Computed values

Task: estimate the r²SCAN result for ScV2Pd9 (space group P4/mmm, tetragonal).
Answer: V/N 14.9 Å3/atom

Q: What does r²SCAN give for AgPtPS2 (space group Cmc21, orthorhombic)?
A: The V/N is 18.4 Å3/atom.

Task: estimate the r²SCAN result for Ba2NiRh3Sn4 (space group P-4m2, tetragonal).
Answer: V/N 23.2 Å3/atom

Task: estimate the r2SCAN+rVV10 result for Ba2S (space group P4/nmm, tetragonal).
Answer: V/N 43.4 Å3/atom

Task: estimate the r2SCAN+U result for KMnO2 (space group P21/m).
Answer: V/N 14.8 Å3/atom

Q: What does r²SCAN give for YSc2Cu4Ge4 (space group Immm)?
A: The V/N is 16.3 Å3/atom.

Task: estimate the r2SCAN+rVV10 result for struvite-type RbMgPO4·6H2O.
Answer: V/N 9.2 Å3/atom
As measured, it has a volume of 9.68 Å³/atom (293 K, diffraction).

Q: What does r2SCAN+rVV10 give for Rb2Na2CeSe4 (space group C2/m, monoclinic)?
A: The V/N is 30.3 Å3/atom.

Q: What does r²SCAN give for NbMnFeAl (space group F-43m, cubic)?
A: The V/N is 14.5 Å3/atom.

Task: estimate the r²SCAN result for Zr2IrPt3Si4 (space group P-4m2, tetragonal).
Answer: V/N 16.0 Å3/atom

Q: What does r²SCAN give for Zr2Zn (space group Cmcm)?
A: The V/N is 20.0 Å3/atom.

Q: What does r²SCAN give for EuIrSiN (space group P4/nmm, tetragonal)?
A: The V/N is 16.2 Å3/atom.

Q: What does r²SCAN give for Ni6Zn5Ga (space group P2/m, monoclinic)?
A: The V/N is 11.6 Å3/atom.

Q: What does r²SCAN give for CaAuIn (space group P63/mmc, hexagonal)?
A: The V/N is 23.7 Å3/atom.
Experimentally, CaAuIn (Pnma) has a volume of 23.72 Å³/atom (diffraction).

Task: estimate the r2SCAN+rVV10 result for C10H11NO8Zn (space group P21, monoclinic).
Answer: V/N 8.6 Å3/atom

Task: estimate the r²SCAN result for Sr2LaAg3 (space group Cmmm, orthorhombic).
Answer: V/N 29.1 Å3/atom